Simulation summary

Task: estimate the r²SCAN result for L10 MnPd (P4/mmm) (+0.5% biaxial strain in the (001) plane).
Answer: lattice constant a 2.906 Å, lattice constant c 3.534 Å, density 8.977 g/cm³, mean distance to the nearest neighbour 2.710 Å, shortest distance from Pd to its first shell of neighbours 2.710 Å and longest distance from Pd to its first shell of neighbours 2.906 Å
As measured, unstrained MnPd (P4/mmm) has a = 2.877, c = 3.585 Å (diffraction).

Q: What does GGA-PBEsol give for VTi2C2Si (P3m1)?
A: The volume is 11.2 Å³ per atom.